First-principles data

compound; space group; case; expt.; method; remark; theoretical E_gap [eV]
orthorhombic Pb3SnO4; Pmm2; two-dimensional structure, 1-layer; -; LDA; -; 2.44
indium monophosphide; -; slab cut parallel to the (110) plane, ≈8 Å thick, P → As substitution at the outermost P sites; -; HSE06@PBE; -; 1.71
tetragonal copper indium ditelluride; I-42d; -; band gap 1.06 eV; PBE; doubtful: the gap is so narrow that the bands may be crossed or inverted; 0.10
wurtzite zinc(II) sulfide; -; (11-20) facet, 7.7 Å slab; bulk ZnS (2H, P63mc): band gap 3.91 eV (2 K, gap at Gamma); HSE06@PBE; -; 3.76
β-antimony(III,V) oxide; C2/c; -; SbO2 (Pna21): band gap 3.26 eV (powder, UV-vis absorption at room temperature); r²SCAN+rVV10; -; 2.88
RbSrCO3F; P-6m2; (11-20) surface, 13.2 Å film; -; r2SCAN; -; 4.29
zinc blende germanium carbide; -; -; -; HSE06; -; 2.40
Cd2V2O7; C2/m; (110) surface, 5.5 Å film; -; PBE0; -; 4.87